Computed values

| Formula | Symmetry | System | Theory | Remark | Result | lab value |
|---|---|---|---|---|---|---|
| monoclinic LuGa3O6 | #8 | - | PBE+D3(BJ) | doubtful: it includes the strain energy of another functional's geometry | ΔHf -2.18 eV per atom | - |
| trigonal Sn2In4Au3 | #164 | ordered, space group P-3m1, 33% unlike pairs | DFT (LDA) | - | calculated Eg 0.00 eV | - |
| rhombohedral Sb2Se2Te | #160 | (0001) biaxial strain, ε∥ = +3%, ε⊥ = 0 | PET-MAD-S 1.6+D3(BJ) (machine-learned potential) | - | min. optical phonon freq. at Γ (imag. as negative) 42.30 1/cm | - |
| Fe3Sn2 | R-3m | - | SCAN | - | net magnetic moment μ 1.37 μ_B/atom | net moment 1.18 μB/atom (roughly, at 5 K) |
| monoclinic CrTiNa6O7 | #7 | - | PBE+U | - | a 5.969 Å; cell length b 8.517 Å; c-axis lattice parameter 10.83 Å; interaxial angle β in the conventional cell 123.2 ° | - |
| scacchite (manganous chloride) | #166 | - | rev-vdW-DF2 | not the ground state | net magnetic moment μ 1.67 μ_B/atom | - |
| LiFe5F12 | Cmmm | - | PBE+U | - | maximum site-projected spin moment 4.150 μ_B | - |
| WRu3O8 | Cmmm | - | MACE-MPA-0 (machine-learned potential) | - | min. optical phonon freq. at Γ (imag. as negative) 122.5 1/cm | - |
| AlB3N2P2 | - | two-dimensional (2D) nanosheet | DFT-HSE06 | - | E_vac − E_VBM 5.92 eV | - |
| B1 zirconium(III) nitride | - | - | DFT-PBEsol | - | bulk modulus B0 270 GPa | bulk modulus 248 GPa |
| trigonal GaYN2 | #156 | -2.4% equibiaxial strain in (0001) | DFT-HSE06 | - | calculated minimum direct band gap 2.618 eV | - |
| In2GaAlN4 | P3m1 | P3m1 order with 30% unlike pairs | PET-OMat-S (machine-learned potential) | - | configurational energy relative to the ordered P3m1 structure containing 40% unlike pairs -1.077 meV atom⁻¹ | - |
| MnCoFe3Ni3 | P-4m2 | on the lattice of MnCoPt3Ni3 | DFT-PBE | - | average nearest-neighbor distance ⟨dNN⟩ 2.580 Å; mean distance between the iron site and the 12 closest atoms 2.672 Å | - |
| Ba3Ti2SnO9 | Cmmm | -1% biaxial strain in the (001) plane | DFT-PBE | doubtful | effective mass of electrons 1.55 mₑ | - |
| Hg3SSeTe | P3m1 | - | DFT-PBE | - | ΔHf -0.14 eV per atom | - |
| trigonal Bi3Te2Se | #156 | +1% equibiaxial strain in (0001) | PBE+D3(BJ) | - | V/N 32.3 Å³ per atom | - |
| monoclinic lanthanum orthotantalate | #12 | - | DFT-PBEsol | - | mean distance between the lanthanum site and the 6 closest atoms 2.405 Å | - |
| rhombohedral ordered KCl0.5Br0.5 | #166 | -2% equibiaxial strain in (0001) | r2SCAN+rVV10 | - | calculated minimum direct band gap 5.175 eV | - |
| trigonal TiSiC2 | #156 | under uniaxial strain of +4.5% in the [1-100] direction | HSEsol | - | calculated minimum direct band gap 1.948 eV | - |
| cadmium(II) telluride | - | - | HSE06@PBE | - | calculated minimum direct band gap 1.458 eV | band gap 1.44 eV |
| D022 vanadium trialuminide | - | - | DFT (LDA) | - | mean Fermi speed 2.113 10⁵ m/s | - |
| Al4PAs3 | Amm2 | - | GFN1-xTB (tight binding) | - | V/N 21.5 Å³ per atom | - |
| TaNb2CN2 | P3m1 | +1% biaxial strain in the (0001) plane | MACE-MPA-0 (machine-learned potential) | - | V/N 11.3 Å³ per atom | - |
| cubic dirubidium sulfide | - | (001) biaxial strain, ε∥ = -3%, ε⊥ = 0 | DFT-r2SCAN | without LO-TO splitting | highest optical phonon frequency at Γ 168 1/cm | - |